Simulation summary

According to r2SCAN, PuIr4B4 (P42/n) has a density of 15.16 g/cm³, an energy above competing phases of -27 meV/atom, a cohesive energy of 6.85 eV/atom and a states at Fermi level of 0.28 per eV per atom. At the PBE level, the rhombohedral NiS(02-21) surface (spin polarisation off) shows a surface energy of 0.48 J/m2. At the r2SCAN+D4 level, Cu2ZnHfTe4 (P-42m) shows a density of 6.48 g/cm³ and an energy above competing phases of 214 meV/atom. According to r2SCAN, TaO(AsO4) (Pca21) has a magnetic moment of 0.00 μB/atom. According to r2SCAN, Cs2Li3F5 (P321) has a formation energy of -3.00 eV/atom. According to PBE, LiIrAl2 (Fm-3m) has a volume of 13.8 Å³/atom. Measurements on it find a volume of 13.54 Å³/atom (diffraction). According to RPBE, Cu/Ru(0001) under −1% strain at 70 °C and 10 Pa (remark: counted from water less hydrogen) has an energy of adsorbed O of 0.78 eV. At the r2SCAN+rVV10 level, Nb2SiTe2 (R3m) shows a barrier to sliding of 1.41 meV/Å².